Simulation summary

ordered WS₀.₇₅Te₁.₂₅ (Pm), ε_[010] = +1%, uniaxial by rev-vdW-DF2 -> cell volume per atom 24.0 Å³ per atom
YCd2 (P6/mmm) by PBE -> cell volume per atom 24.6 Å³ per atom; vs experimental value: YCd2 (P-3m1): volume 24.09 Å³/atom (diffraction)
TaNbO₅ (P2₁/m) by MACE-MPA-0 (machine-learned potential) -> cell volume per atom 14.4 Å³ per atom
ThPt₂Si₂ (I4/mmm) by PET-OMat-S (machine-learned potential) -> cell volume per atom 18.1 Å³ per atom
Tl₅VF₉ (Pmc2₁) by PBE+U -> cell volume per atom 20.5 Å³ per atom
In₂SbCl (Pmn2₁), ε_[010] = -2%, uniaxial by PBEsol -> cell volume per atom 28.5 Å³ per atom
ZrSi₂O₆ (C222) by BLYP -> cell volume per atom 17.8 Å³ per atom
ordered NaCl₀.₈Br₀.₂ (R3̄m) by PET-OMat-S (machine-learned potential) -> cell volume per atom 24.0 Å³ per atom
Ti₂V₂Si₃Pd (Pm), ε_[001] = +1%, uniaxial by MACE-MPA-0 (machine-learned potential) -> cell volume per atom 14.7 Å³ per atom
cotunnite SrF₂ by LDA -> cell volume per atom 13.8 Å³ per atom; vs experimental value: SrF2 (Fm-3m): volume 15.54 Å³/atom (diffraction)
Ru2AsS (Pmm2) by r2SCAN -> cell volume per atom 15.2 Å³ per atom
BaHgPb (C2/m), +1.5% biaxial strain in the (001) plane by SevenNet-0 (machine-learned potential) -> cell volume per atom 35.4 Å³ per atom
ScInSi₂O₇ (C2/m) by PBEsol -> cell volume per atom 11.8 Å³ per atom
ZnSnS3 (R3c) by PBE+D3(BJ) -> cell volume per atom 20.0 Å³ per atom
KAuO₂ (Cmcm), ε_[001] = -1%, uniaxial by PBE -> cell volume per atom 20.5 Å³ per atom; vs experimental value: unstrained KAuO2 (Pmmm): volume 15.75 Å³/atom (diffraction)
wurtzite SiC by Vashishta (force field) -> cell volume per atom 10.2 Å³ per atom; vs experimental value: volume 10.34 Å³/atom (diffraction)